Calculated properties

When unstrained BP (zinc blende, F-43m) is measured, the highest zone-centre phonon is 794 cm⁻¹ (300 K, Raman scattering). At the GFN1-xTB (tight binding) level, wurtzite BP (+3% uniaxial strain along [11-20], other dimensions held) (remark: without LO-TO splitting) shows an ω_max(Γ) of 769 1/cm.
According to MACE-MPA-0 (machine-learned potential), Ru₂ZrN₃ (Immm, No. 71) (remark: without LO-TO splitting) has an ω_max(Γ) of 342 1/cm.
According to PET-MAD-S 1.6 (machine-learned potential), GaAlP2 (P3m1) (on the lattice of GaAlAs2) (remark: without LO-TO splitting) has an ω_max(Γ) of 403 1/cm.
At the GGA-PBE level, AlIn3P4 (P-43m) (remark: without LO-TO splitting) shows an ω_max(Γ) of 382 1/cm.
According to PET-OMAD-S (machine-learned potential), Cd₂SnSe₃ (I4/mmm, No. 139) (remark: without LO-TO splitting) has an ω_max(Γ) of 157 1/cm.
At the MACE-MPA-0+D3(BJ) (machine-learned potential) level, B₃P₂As (I-4m2, No. 119) (remark: without LO-TO splitting) shows an ω_max(Γ) of 599 1/cm.
According to SevenNet-l3i5 (machine-learned potential), Co₃IrSi₄ (R3, No. 146) (remark: without LO-TO splitting) has an ω_max(Γ) of 390 1/cm.
According to PET-MAD-S 1.6 (machine-learned potential), Nb₂LiCsSe₆ (R32, No. 155) (remark: without LO-TO splitting) has an ω_max(Γ) of 264 1/cm.
According to GGA-PBE, WNiF₆ (R-3, No. 148) (remark: doubtful; without LO-TO splitting) has an ω_max(Γ) of 586 1/cm.
According to MACE-MPA-0 (machine-learned potential), SiNb₃C₂N₂ (P-6m2, No. 187) (remark: without LO-TO splitting) has an ω_max(Γ) of 622 1/cm.
At the GFN1-xTB (tight binding) level, AlB₅As₆ (Amm2, No. 38) (remark: without LO-TO splitting) shows an ω_max(Γ) of 947 1/cm.
According to DFT-LDA, NbKCl₆ (F-43m, No. 216) (+0.8% biaxial strain in the (001) plane) (remark: without LO-TO splitting) has an ω_max(Γ) of 379 1/cm.
According to PET-OMAD-S (machine-learned potential), cubic PbCsBr₃ (Pm-3m, No. 221) (+3% uniaxial strain along [110], other dimensions held) (remark: without LO-TO splitting) has an ω_max(Γ) of 93 1/cm.
According to SevenNet-0 (machine-learned potential), CrMo₅W₂N₈ (Pm, No. 6) (remark: without LO-TO splitting) has an ω_max(Γ) of 574 1/cm.
At the GGA-PBE level, Al₂PtIr (P4/mmm, No. 123) (+2% biaxial strain in the (001) plane) (remark: without LO-TO splitting) shows an ω_max(Γ) of 377 1/cm.
According to PBE+D3(BJ), HfSe₂ (P-3m1, No. 164) (on the lattice of HfS2) (remark: without LO-TO splitting) has an ω_max(Γ) of 237 1/cm.
At the GGA-PBEsol level, BiAlS3 (R3c) (at 0.5 GPa) (remark: without LO-TO splitting) shows an ω_max(Γ) of 349 1/cm.
At the PET-MAD-S 1.6+D3(BJ) (machine-learned potential) level, AsSbSeTe₂ (R3m, No. 160) (remark: without LO-TO splitting) shows an ω_max(Γ) of 205 1/cm.
At the GGA-PBEsol level, a two-dimensional (2D) nanosheet of ordered AlSe₀.₅S₀.₅ (on the lattice of Ga2SeS) (remark: without LO-TO splitting) shows an ω_max(Γ) of 471 1/cm.
At the PET-OMAD-S (machine-learned potential) level, AlGa3N4 (P3m1) (-2.25% uniaxial strain along [11-20]) (remark: without LO-TO splitting) shows an ω_max(Γ) of 754 1/cm.
Experimentally, unstrained GeO2 (rutile-type, P42/mnm) has a highest zone-centre phonon of 873 cm⁻¹ (300 K, micro-Raman spectroscopy). According to PET-OMat-S+D3(BJ) (machine-learned potential), rutile GeO₂ (+1% uniaxial strain along [001]) (remark: without LO-TO splitting) has an ω_max(Γ) of 797 1/cm.
At the MACE-MPA-0+D3(BJ) (machine-learned potential) level, YGa2N3 (P3m1) (remark: without LO-TO splitting) shows an ω_max(Γ) of 697 1/cm.
According to PBE+D3(BJ), WNbS₄ (P-6m2, No. 187) (+1% biaxial strain in the (0001) plane) (remark: without LO-TO splitting) has an ω_max(Γ) of 411 1/cm.
At the GGA-PBEsol level, D022 Al₃Ta (+2% uniaxial strain along [110], other dimensions held) (remark: without LO-TO splitting) shows an ω_max(Γ) of 362 1/cm.
Experiment gives unstrained NbC (Fm-3m) a zone-centre TO phonon of 17 THz (zone-centre optical mode, TO and LO not distinguished). According to GGA-PBE, NbC (P-6m2, No. 187) (on the lattice of NbN) (remark: without LO-TO splitting) has an ω_max(Γ) of 557 1/cm.
At the SevenNet-l3i5 (machine-learned potential) level, VWN₂ (P4/mmm, No. 123) (remark: without LO-TO splitting) shows an ω_max(Γ) of 477 1/cm.
At the SevenNet-l3i5 (machine-learned potential) level, ordered GaSe₀.₂₅S₀.₇₅ (Pm, No. 6) (remark: without LO-TO splitting) shows an ω_max(Γ) of 303 1/cm.
According to GGA-PBE, GaBO₃ (R-3c, No. 167) (on the lattice of InBO3) (remark: without LO-TO splitting) has an ω_max(Γ) of 1068 1/cm.
At the SevenNet-l3i5 (machine-learned potential) level, BiRuO3 (R3c) (remark: without LO-TO splitting) shows an ω_max(Γ) of 548 1/cm.
At the PET-MAD-S 1.6 (machine-learned potential) level, cubic LaH₂ (remark: without LO-TO splitting) shows an ω_max(Γ) of 932 1/cm.
According to PET-OMat-S (machine-learned potential), Fe2CoMn (Imm2) (remark: without LO-TO splitting) has an ω_max(Γ) of 311 1/cm.
At the PET-OMAD-S+D3(BJ) (machine-learned potential) level, ordered Sc₀.₇₅Al₀.₂₅N (P4/mmm, No. 123) (+1.2% uniaxial strain along [110]) (remark: without LO-TO splitting) shows an ω_max(Γ) of 780 1/cm.